Task: estimate the SCAN result for Co2MoAl in No. 65.
Answer: theoretical band gap 0.00 eV

Task: estimate the DFT-PBE result for In2SeS in Pmn21.
Answer: lattice constant a 4.087 Å, lattice constant b 4.939 Å, lattice constant c 10.86 Å, density 5.161 g/cm³ and mean distance to the nearest neighbour 2.587 Å

Task: estimate the DFT-PBE result for Al2GaYO6 in No. 155 ((0001) biaxial strain, ε = +1%).
Answer: energy relative to the unstrained cell 2.345 meV/atom and mean in-plane stress, positive in tension 3.796 GPa

Q: What does PBE0@PBE give for ZnMgO2 in No. 156 (ordering with P3m1 symmetry, 33% of pairs unlike)?
A: The theoretical band gap is 4.15 eV.
As measured, Mg0.5Zn0.5O (alloy) has a band gap of 4.5 eV (film, metastable solid solution).

Q: What does MS2 give for a 2D slab of GaIn3Se3S (in-plane ε_xx = ε_yy = -1.5%) (remark: doubtful)?
A: The ionization energy is 6.17 eV.

Task: estimate the PBE0 result for anatase TiO2 in I41/amd.
Answer: theoretical band gap 4.38 eV
Experiment gives it a band gap of 3.2 eV (anatase).

Task: estimate the DFT (LDA) result for GaScN2 in No. 166 (uniaxially strained by +3% along [11-20]).
Answer: theoretical smallest direct gap 2.701 eV

Task: estimate the DFT-PBEsol result for MnInO3 in No. 62.
Answer: density of states within about 0.4 eV of the Fermi level 0.213 states/eV per atom, spin polarisation near the Fermi level 54.59 % and largest spin moment on one atom 3.232 μB
Measurements on MnInO3 (hexagonal manganite, P63cm) find an ordered moment of 3.25 μB (for Mn, 1.5 K, neutron powder diffraction).